Calculated properties

Pb2CdS2Se (P3m1, #156) by AM05 => volume 24.6 Å³/atom
MgZn6O7 (Cm, #8), (001) plane strained biaxially by +1% by PBE => volume 12.4 Å³/atom
Pt3Fe (C2/m, #12) by PET-OMat-S (machine-learned potential) (remark: not the ground state) => volume 14.5 Å³/atom; vs observed: Pt3Fe (Pm-3m): volume = 14.42 Å³/atom (diffraction)
Cs2ClBr (P4/mmm) by PBE => volume 39.8 Å³/atom